When tetragonal BiTaO₄ in I4₁/amd is calculated with HSE06, the calculated direct band gap is 4.536 eV and the hole conductivity effective mass (directional harmonic mean) is 0.703 m0. Measurements on BiTaO4 (P-1) find a band gap of 2.77 eV (powder, UV-visible diffuse reflectance).

We ran GGA-PBEsol on trigonal Li₂AgF₃ in P3̄m1 (at 3 GPa) and found that its calculated direct band gap is 2.363 eV.

When orthorhombic Sr₂CaCl₆ in Immm is calculated with r2SCAN0, the calculated direct band gap is 7.626 eV.

We ran GW (G0W0 from PBEsol) on KSnAs in P63mc (+2% biaxial strain in the (10-10) plane, other dimensions held) and found that its calculated direct band gap is 0.423 eV.

We ran r2SCAN+D3(BJ) on As4SO7 in P-1 (at 6 GPa) and found that its calculated direct band gap is 2.813 eV.

When trigonal La₂SnBr₂ in P3̄m1 is calculated with evGW0@r2SCAN, the calculated direct band gap is 0.828 eV.

When trigonal ordered In₀.₂₅Ga₀.₇₅P in P3m1 is calculated with revTPSS, the calculated direct band gap is 1.004 eV.

We ran HSE06 on trigonal In₂Al₄As₅P in P3m1 and found that its calculated direct band gap is 1.466 eV.

When B-type Y₂O₃ (at 20 GPa) is calculated with DD-RSH-CAM, the calculated direct band gap is 7.329 eV and the median energy of optical transitions is 12.80 eV. Measurements on Y2O3 (cubic, Ia-3) at ambient pressure find a band gap of 5.6 eV.

We ran mBJ on tetragonal HfZrPt₂AlBi in I4̄ (-1% uniaxial strain along [001]) and found that its calculated direct band gap is 0.967 eV.

We ran LAK on monoclinic AlNbO₄ (+1.5% shear strain between [100] and [010]) and found that its calculated direct band gap is 4.453 eV.

We ran OFR2 on monoclinic RhSnTe in P2₁/c (+3% biaxial strain in the (010) plane, other dimensions held) and found that its calculated direct band gap is 0.444 eV.

When Cs3RhF6 in Fm-3m is calculated with GGA-PBEsol, the calculated direct band gap is 2.120 eV.

We ran HSEsol on Sn2PtSe6 in C2/m and found that its calculated direct band gap is 1.530 eV.

We ran HSE06 on trigonal GeSb₄S₇ in P3̄m1 (-0.75% biaxial strain in the (0001) plane) and found that its calculated direct band gap is 0.779 eV and its hole conductivity effective mass (directional harmonic mean) is 0.481 m0.

When triclinic C₁₀H₁₂N₂O₄ in P1̄ is calculated with DSH, the calculated direct band gap is 6.972 eV.

When C20H16Br2 in P-1 is calculated with rVV10, the calculated direct band gap is 2.952 eV.

When rhombohedral MgBe₄SSe₄ in R3m (+1% biaxial strain in the (10-10) plane) is calculated with HSE06, the calculated direct band gap is 3.737 eV.

We ran GW (G0W0 from r2SCAN) on orthorhombic Mo₂VReTe₈ in Imm2 (+2% biaxial strain in the (010) plane, other dimensions held) and found that its calculated direct band gap is 0.977 eV.

We ran HSE06 on Pb5Se4Te in P3m1 and found that its calculated direct band gap is 1.196 eV.

We ran HSE06 on monoclinic Cu₂SiS₃ (at 2.5 GPa) and found that its calculated direct band gap is 2.661 eV and its hole conductivity effective mass (directional harmonic mean) is 0.735 m0. Measurements on Cu2SiS3 (Cc) at ambient pressure find a band gap of 2.56 eV (powder).

We ran HSE06 on Tl2ZnS2 in Ibam and found that its calculated direct band gap is 1.897 eV.

We ran r2SCAN+D3(BJ) on stibnite Sb₂S₃ in Pnma (+1.5% shear strain between [001] and [010]) and found that its calculated direct band gap is 1.587 eV. Measurements on unstrained Sb2S3 (Pnma) find a smallest direct gap of 1.72 eV (single crystal, direct, optical absorption).

When monoclinic Cd₂Hg₂ZnSe₃S₂ in Cm (-1% biaxial strain in the (100) plane) is calculated with evGW0@r2SCAN, the calculated direct band gap is 0.858 eV.